Calculated properties

Q: What does DFT-PBEsol give for anti-CdI2-type silver oxide?
A: The atomic volume is 13.7 Å³ per atom.
In experiments on Ag2O (Pn-3m), the volume is 17.98 Å³/atom (diffraction).

Q: What does DFT (r2SCAN) give for rock-salt tin arsenide?
A: The atomic volume is 23.7 Å³ per atom.